DFT results

Task: estimate the PBE0 result for CaZn2As2 [P-3m1] (biaxially strained by -1% in the (0001) plane).
Answer: theoretical band gap 2.0 eV

Task: estimate the PBEsol result for BaRhZn2 [R3m].
Answer: theoretical band gap 0.0 eV

Task: estimate the r2SCANh result for AgNO3 [R-3c] (+3% shear strain between [0001] and [11-20]).
Answer: theoretical band gap 3.0 eV

Q: What does HSE12s give for GaBAsSb [Pmm2] (external pressure of 6 GPa)?
A: The theoretical band gap is 0.0 eV.

Q: What does rev-vdW-DF2 give for ZrTeS4 [P2/m]?
A: The theoretical band gap is 1.0 eV.

Q: What does HISS give for Fe8B3C [P422]?
A: The theoretical band gap is 0.0 eV.

Q: What does r²SCAN give for VPdNi [P-6m2]?
A: The theoretical band gap is 0.0 eV.

Task: estimate the RS-DDH result for InS [Pnnm] (biaxially strained by +0.5% in the (100) plane).
Answer: theoretical band gap 2.1 eV
Measurements on unstrained InS (orthorhombic, Pnnm) find a band gap of 2.11 eV (single crystal, 10 K, optical absorption).